Computed values

According to GGA-PBE, WN (P63mc, hexagonal) has a density of states within about 0.2 eV of the Fermi energy of 0.699 states/eV per atom, a ΔE relative to the WC-type structure of 16.21 meV per atom, a Hill-averaged shear modulus GH of 73.21 GPa and a VRH-averaged elastic modulus E of 203.2 GPa. As measured, WN (phase not stated) has a Young's modulus of 390 GPa (single crystal).
According to GGA-PBEsol, Ag2SiTe3 (Cc, monoclinic) has an average distance from the Si site to its 4 nearest neighbors of 2.561 angstrom.
According to GGA-PBEsol, Sn3HfO8 (Immm, orthorhombic) has a calculated minimum direct energy gap of 1.200 eV.
At the r²SCAN level, L10 FePd (P4/mmm) (remark: without LO-TO splitting) shows an ω_max(Γ) of 248 1/cm.
At the SCAN level, ordered In0.5Al0.5N (P-6m2, hexagonal) shows a mh* (harmonic average over directions) of 0.594 m_e.
At the HSE06@PBE level, Al2O3 (R-3, rhombohedral) shows a calculated minimum direct energy gap of 7.489 eV. Measurements on Al2O3 (hR10, R-3c) find a band gap of 8.7 eV (ceramic, >99% purity).
According to GGA-PBE, LiNiLa2Sb4 (P-4m2, tetragonal) (-1% biaxial strain in the (100) plane) has a volume per atom of 24.8 A^3/atom.
According to r²SCAN, FeS (P4/nmm) (remark: not the ground state; doubtful: it relaxed to a cell whose proportions differ from the given one's by over 8%) has a density of states within about 0.2 eV of the Fermi energy of 0.580 states/eV per atom, an average Fermi velocity of 3.249 10⁵ m/s, a spin polarization near the Fermi level of -56.10 % and a highest spin moment of any atom of 3.460 Bohr magnetons. As measured, FeS (P-62c) has an ordered moment of 3.21 μB (for Fe).
According to GGA-PBEsol, VN (P63/mmc, hexagonal) (-0.5% biaxial strain in the (0001) plane) has a softest optical mode frequency at q = 0 (negative if unstable) of 263.1 1/cm.
At the SevenNet-l3i5+D3(BJ) (machine-learned potential) level, MgGaInO4 (R3m, rhombohedral) shows a formation energy from the elements of -2.08 eV/atom.
According to PET-OMAD-S+D3(BJ) (machine-learned potential), AlGa2As3 (P3m1, trigonal) (+1.5% biaxial strain in the (0001) plane) has an energy relative to the unstrained structure of 4.641 meV per atom and a ⟨σ∥⟩ (tension positive) of 2.202 GPa.
At the GGA-PBEsol level, ordered In0.75Ga0.25P0.25As0.75 (Pmm2, orthorhombic) (-1% biaxial strain in the (001) plane) shows a distance from In to its farthest first-shell neighbor of 2.630 angstrom and a perpendicular strain ε⊥ along the (001) normal of 1.065 %.
According to r²SCAN+D3(BJ), an ultrathin sheet of LaBr2 (+1% biaxial strain in its plane) has a density of states within about 0.2 eV of the Fermi energy of 1.515 states/eV per atom.
At the PET-MAD-S 1.6 (machine-learned potential) level, ordered CsAuBr2.5I0.5 (Fmm2, orthorhombic) shows a softest optical mode frequency at q = 0 (negative if unstable) of 14.24 1/cm.
According to WC, Ni5Fe2Cu3 (P4/mmm, tetragonal) has a density of states within about 0.2 eV of the Fermi energy of 1.015 states/eV per atom, a spin polarization near the Fermi level of -57.68 % and a highest spin moment of any atom of 2.874 Bohr magnetons.
At the PBE0@PBE level, ordered Ba0.5Sr0.5ZrO3 (P4/mmm, tetragonal) shows a calculated band gap Eg of 5.81 eV.